At the r2SCAN level, Y6MgFe2 [Immm] shows a specific surface energy of the easiest face in its most favourable termination of 0.92 J/m2 and a Φ (lowest-energy face, lowest-energy termination) of 3.24 eV.

According to an optimally tuned hybrid (PBE-based, with a spin-orbit correction), orthorhombic PbAl<sub>2</sub>O<sub>4</sub> (lead aluminate) [Ama2, No. 40] has a computed energy difference ΔE<sub>g</sub> between the smallest direct and fundamental band gaps using the optimally tuned (OT) hybrid of 0.00 eV.

According to HSE06, SrZrO3 [Pnma] has a computed minimum direct band gap of 5.34 eV and a computed energy gap including spin-orbit interaction of 5.31 eV.

According to r2SCAN, CaRu4As12 [Im-3] (remark: another defect is cheaper) has a minimum swap energy ΔE<sub>swap</sub> over pairs of unlike atoms of 2.81 eV.

At the r²SCAN+U level, monoclinic Ba<sub>4</sub>Ti<sub>6</sub>Si<sub>4</sub>O<sub>25</sub> [C2/m, No. 12] shows a magnetic moment per atom of 0.05 μB/atom.

At the r2SCAN level, monoclinic Zr<sub>6</sub>Sb<sub>2</sub>N(101) [C2/m, No. 12] shows an E<sub>surf</sub> of 1.71 J/m2.

At the r2SCAN level, orthorhombic MnPtZn<sub>2</sub> [Pmmn, No. 59] shows a computed electronic band gap of 0.00 eV.

According to BEEF-vdW, hexagonal GdYO<sub>2</sub> [P6<sub>3</sub>/mmc, No. 194] has a largest atomic magnetic moment of 6.80 Bohr magnetons, a μ<sub>0M</sub> of 0.00 T, an absolute DOS spin polarization at E<sub>F</sub> of 0.00 % and a min(E<sub>non</sub>-FM) − E<sub>FM</sub> of -32 meV per magnetic atom.

At the r²SCAN+U, without spin-orbit coupling, over all directions level, monoclinic NiSiO<sub>3</sub> (nickel metasilicate) [C2/c, No. 15] (remark: or more) shows an average electron effective mass of 50.00 m0.

According to r2SCAN, orthorhombic Ba<sub>2</sub>ZnS<sub>3</sub> [Pnma, No. 62] has a rigidity modulus of 27 GPa and a modulus of elasticity of 68 GPa.

According to r²SCAN+rVV10, Zn2SiTe4 [I-42m] has an E<sub>b</sub> (hydrogenic donor) of 73.9 meV, a donor Bohr radius of 9.4 Å and an ε<sub>static</sub> (point-charge screening) of 10.4.

According to r²SCAN+D4, β-vanadia has a rigidity modulus of 44 GPa and a modulus of elasticity of 106 GPa.

At the HSEsol level, Cs4Sc4SbP7S28 [P1] shows a formation energy per atom of -0.96 eV atom⁻¹.

At the r2SCAN level, trigonal Hf<sub>3</sub>IrCu<sub>2</sub>(11-20) [P-3m1, No. 164] shows a WF of 4.10 eV.

At the r2SCAN level, triclinic MgV<sub>2</sub>O<sub>6</sub> (magnesium metavanadate) [P-1, No. 2] shows a formation energy per atom of -2.66 eV atom⁻¹. Experimentally, MgV2O6 (C2/m) has a formation enthalpy of -2.534 eV/atom (298 K, Kubaschewski's thermochemical tables).

According to r²SCAN+rVV10, 2H-carborundum [P6<sub>3</sub>mc, No. 186] has a density of 3.23 g/cm^3, a ΔE vs. competing phases of -319 meV/atom and a cohesive energy of 6.58 eV atom⁻¹. As measured, it has a density of 3.2 g/cm³ (2H wurtzite, single crystal, X-ray density, X-ray diffraction). As measured, SiC (phase not stated) has a cohesive energy of 283 kcal/mol (heat of vaporization).

At the r2SCAN level, orthorhombic Hf<sub>2</sub>ZrAs [Cmcm, No. 63] shows a density of 10.67 g/cm^3, a ΔE vs. competing phases of 2 meV/atom, a cohesive energy of 6.08 eV atom⁻¹ and a DOS at E<sub>F</sub> of 0.56 per eV per atom.

At the HSE06 level, orthorhombic Mg<sub>6</sub>Ge<sub>2</sub>Si [Immm, No. 71] shows a computed minimum direct band gap of 0.79 eV, a density of 2.74 g/cm^3 and a ΔE vs. competing phases of -1 meV/atom.

According to r2SCAN, trigonal CaTi<sub>2</sub>N<sub>3</sub>(01-13) [P-3m1, No. 164] has an E<sub>surf</sub> of 1.38 J/m2.

At the r2SCAN level, cubic Cu<sub>2</sub>NiMn<sub>3</sub>O<sub>8</sub> [P4<sub>3</sub>32, No. 212] shows a magnetic moment per atom of 0.50 μB/atom. As measured, CuNi0.5Mn1.5O4 (alloy, spinel) has a saturation moment per atom of 0.45 μB (4.2 K).

At the r²SCAN+rVV10 level, tetragonal KBaBiO<sub>4</sub> [I4mm, No. 107] shows a magnetic moment per atom of 0.00 μB/atom.

According to r²SCAN+U, the (010) surface of ScTi2O5 [Cc] has a H adsorption energy at an anion site of -0.36 eV.

According to HSEsol, Ag16BiGa7Al8Se32 [I-4] has a computed electronic band gap of 1.40 eV.

According to r²SCANh, tetragonal Ca<sub>16</sub>SnGe<sub>15</sub>N<sub>32</sub> [I-4, No. 82] has a volume per atom of 13.2 Å³/atom.